Formula  Symmetry  System  Method  Remark  Result  experiment
Sc₂ZrN₃  No. 71  -  phonons alone in r2SCAN, at 300 K  -  electronic mean free path ℓ at room temperature from r²SCAN, with any spin–orbit coupling correction included 12.9 nm; ρph(300 K) 11.18 μΩ·cm  -
CoCuAl₃  No. 156  -  PBEsol  -  room-temperature resistivity 6.6 μΩ·cm  -
Co₂ZnSn  No. 225  -  r2SCAN+rVV10  -  total magnetic moment per atom 0.00 μB per atom  -
TmCuTe₂  No. 156  (112̄0) facet  r2SCAN  -  surface energy 0.54 J m-2  -
SnTeS  No. 14  -  r2SCAN+rVV10  -  V/N 32.7 Å³/atom  -
BaAuSn  Imm2  (010) surface  r2SCAN  -  surface energy 0.70 J m-2  -
Pt₃Bi₂S₂  No. 199  -  PBEsol  -  modulus of rigidity (G) 11 GPa; tensile modulus 32 GPa  -
WO3  P21/c  -  r2SCANh  -  V/N 13.2 Å³/atom  WO3 (P4/nmm): volume 13.83 Å³/atom (diffraction)
Er₃CuGeS₇  No. 173  -  r2SCAN+rVV10  4f levels left out  calculated energy band gap 2.07 eV  -
ordered CdSe₀.₂S₀.₈  No. 186  spin-unpolarized  r2SCAN+rVV10  -  enthalpy of formation -0.77 eV per atom  -
ErMn₂Si₂  No. 139  -  r2SCAN  -  enthalpy of formation -0.64 eV per atom  -
Fe2CoGa  F-43m  -  r2SCAN  -  modulus of rigidity (G) 58 GPa; tensile modulus 157 GPa  -
CuMg₂InSe₄  No. 8  (110) facet  r2SCAN+rVV10  -  surface energy 0.60 J m-2  -
V(PO₄)(OH)  No. 2  -  r2SCAN+U  -  calculated energy band gap 1.10 eV  -
CuGaSeS  No. 24  -  Boltzmann equation in the hybrid HSE06  -  wave-like tunneling fraction of κL at room temperature from the Boltzmann transport equation with HSE06 2.08 %; κ_lat anisotropy (most conductive over least conductive direction) at room temperature in HSE06 1.08; smallest eigenvalue of the HSE06 κl tensor at room temperature 6.32 W/m-K; mean relative phonon linewidth at room temperature (HSE06) 2.9 %; average κL at room temperature (HSE06, BTE) 6.60 W/m-K  -
Sr₂Mn₃O₈  No. 12  -  HSE06  -  HSE06 maximum zone-center phonon frequency without the non-analytical term correction 687 cm^-1; HSE06 IIR of the most intense line 1601 km/mol per formula unit; ΣI_IR/V (all modes, HSE06) 75.74 km/mol per Å³; HSE06 intensity of the strongest IR band as a share of the total IR intensity 13 %  -
chalcopyrite MgSnAs₂  -  -  a model fitted to full electron-phonon transport (PBEsol, on bands fitted to HSE06's)  -  optimal orientation-averaged n-type S²σ from a model fitted to full e-ph matrix elements 17 μW/(cm K²)  -
Ba3ZnO4  R-3c  -  r2SCANh  without LO-TO splitting  highest-frequency Γ mode without LO–TO splitting 588 cm^-1  -
PbSb2O6-type SrSb2O6  P-31m  (0001) surface  r2SCAN  -  IP 4.98 eV  -
Ag2CdSiSeS3  Pc  -  r2SCAN+rVV10  -  V/N 22.7 Å³/atom  -
strontium hafnate  No. 62  -  r2SCAN with the gap of HSE06, with independent particles  -  optical constant k of the film at 193 nm 0.23; 193 nm refractive index (RI) of the film 2.64  -
Sc2SiTe  I41/amd  -  HSE06  -  V/N 23.0 Å³/atom  -
KBa₂Nb₃O₉  No. 164  -  r2SCAN  -  minimum plasma frequency over polarization directions 3.73 eV; intermediate principal plasma energy normalized to the largest 1; fraction of incident solar radiation absorbed by a flat surface 46 %; visible light transmission (VLT) at 10 nm film thickness 98 %; LSPR quality factor −ε′/ε″ (λ = 633 nm) 0.00; reflectance (633 nm) 19 %  -
Bi2TeS2  R3m  -  r2SCAN+rVV10  -  density 7.03 g cm⁻³; E_compound − E_competing phases 21 meV/atom; E_coh per atom 3.13 eV per atom  -
InAl₂N₃  No. 36  -  PBEsol  -  V/N 11.9 Å³/atom  -
PrRe4Si2  Cmmm  -  r2SCAN  -  enthalpy of formation -0.46 eV per atom  -
ordered CdTe₀.₂₅Se₀.₂₅S₀.₅  No. 82  -  HSE06  -  V/N 28.6 Å³/atom  -
MnFe6Ga6  Immm  -  r2SCAN  -  maximum magnetic moment on an individual atom 3.86 Bohr magnetons; magnetic polarization J 1.11 T; magnitude of the spin polarization at the Fermi level 37 %; FM stabilisation energy against the most favourable competing order 54 meV per magnetic atom  -
vanadium monoxide  No. 59  -  r2SCAN+U, with HSE06's ε∞  -  low-frequency dielectric constant 10.3  -
SiSeS  No. 14  -  r2SCAN+D4  -  V/N 24.9 Å³/atom  -
AgHg₂GaTe₄  No. 121  -  Boltzmann equation in the hybrid HSE06  -  wave-like tunneling fraction of κL at room temperature from the Boltzmann transport equation with HSE06 6.63 %; κL anisotropy (max/min) at room temperature from the HSE06 phonon BTE 1.18; smallest eigenvalue of κ_lat (HSE06, phonon BTE, T = 300 K) 1.05 W/m-K; HSE06-BTE average phonon linewidth normalized by frequency at room temperature 5.59 %; κl,avg (HSE06, T = 300 K) 1.17 W/m-K  -
hexagonal zirconium monophosphide  -  -  r2SCAN  -  modulus of rigidity (G) 86 GPa; tensile modulus 215 GPa  -